Calculated properties

- AgGaO₂ (silver gallium oxide) in I4̄2d: hybrid DFT (HSE06) volume 13.7 Å³ per atom; vs measured: AgGaO2 (Pna21): volume = 13.59 Å³/atom (293 K, diffraction)
- MgSbTe2Br in C2/m: DFT (LDA) (remark: doubtful: it includes the strain energy of another functional's geometry) E_form -0.67 eV/atom
- Cd₂GeSiP₄ in I4̄: DFT (PBEsol) average high-frequency dielectric constant 11.91, direction-averaged n(0) 3.451
- Li₂GeSe₂Te in Imm2, -1.5% equibiaxial strain in (001): DFT (r2SCAN) distance from tellurium to the furthest atom in its first coordination sphere 2.864 Å, (001) out-of-plane strain 1.737 %
- YGaAl₂N₄ in Pmm2, ε = +3.6% along [010], all other strain components zero: DFT (r2SCAN) E_strained − E_unstrained 14.21 meV per atom, uniaxial normal stress (compression negative) 9.927 GPa
- Li4CuNI2 in Immm: hybrid DFT (HSE06) calculated bandgap energy 2.48 eV
- BaCaW₂O₈ in I4̄: DFT (PBEsol) incompressibility 69 GPa
- CGe₃Si₆ in Imm2: hybrid DFT (HSE06) electron effective mass m* 0.21 m_0
- Ba₂ScBiO₆ in R3̄, -1% equibiaxial strain in (0001): DFT (PBEsol) lattice parameter a 5.845 Å, unit-cell edge length c 14.53 Å, density 7.237 g/cm3, average nearest-neighbor distance 2.220 Å, d_min(Bi–first shell) 2.089 Å, distance from bismuth to the furthest atom in its first coordination sphere 2.089 Å
- LiLu₂NbO₆ in R3: BLYP E_form -3.32 eV/atom
- LaIrGaN in P4/nmm: DFT (LDA) density of electronic states g(E) within roughly 0.2 eV on either side of the Fermi level 0.368 states/eV per atom
- PdSi₂ in Fm3̄m: DFT (PBEsol) volume 15.9 Å³ per atom
- Mn2CrSn in F-43m: hybrid DFT (HSE06) (remark: without LO-TO splitting) highest phonon wavenumber at q = 0 (without LO–TO splitting) 196 cm^-1
- Pt₃Cd₂Cu in P3̄m1: MACE-MPA-0 (machine-learned potential) elastic tensor component C44 42.00 GPa, ν_H 0.372, longitudinal wave speed c_L in a polycrystal 3.854 km s⁻¹, transverse wave speed c_T in a polycrystalline solid 1.741 km s⁻¹, elastic-constant Debye temperature T_D 230.5 K
- Ga₂STe₂ in I4₁md: hybrid DFT (HSE06) calculated bandgap energy 1.67 eV
- SnSb2S2Te2 in R3m: r2SCAN+rVV10 lattice parameter a 4.142 Å, unit-cell edge length c 39.99 Å, density 5.715 g/cm3, average nearest-neighbor distance 2.876 Å, d_min(Sn–first shell) 2.920 Å, distance from tin to the furthest atom in its first coordination sphere 3.227 Å
- CdZnHg2Se3Te in Cm: PET-OMAD-S (machine-learned potential) incompressibility 49 GPa
- KTlSe₃ in Cmc2₁: DFT (r2SCAN) electron effective mass m* 0.28 m_0
- CsLi₂As in R3̄m: GW (G0W0@r2SCAN) calculated lowest direct bandgap 1.568 eV
- Cs2LiTlCl6 in Fm-3m, +1% biaxial strain in the (001) plane: DFT (r2SCAN) volume 28.8 Å³ per atom
- chalcopyrite ZnSiSb₂: DFT (r2SCAN) volume 27.5 Å³ per atom
- In₅N₄P in R3m, -2.25% strain applied along the [0001] axis: r2SCAN+D4 density of electronic states g(E) within roughly 0.2 eV on either side of the Fermi level 0.065 states/eV per atom, E_strained − E_unstrained 5.023 meV per atom, uniaxial normal stress (compression negative) -4.048 GPa
- Ba₃SrZn₂P₂Sb₂ in Pm: rev-vdW-DF2 directional harmonic mean hole mass ⟨1/m_h*⟩⁻¹ 0.175 m_0
- Y₂CoNiSe₆ in R3̄: WC density of electronic states g(E) within roughly 0.4 eV on either side of the Fermi level 0.606 states/eV per atom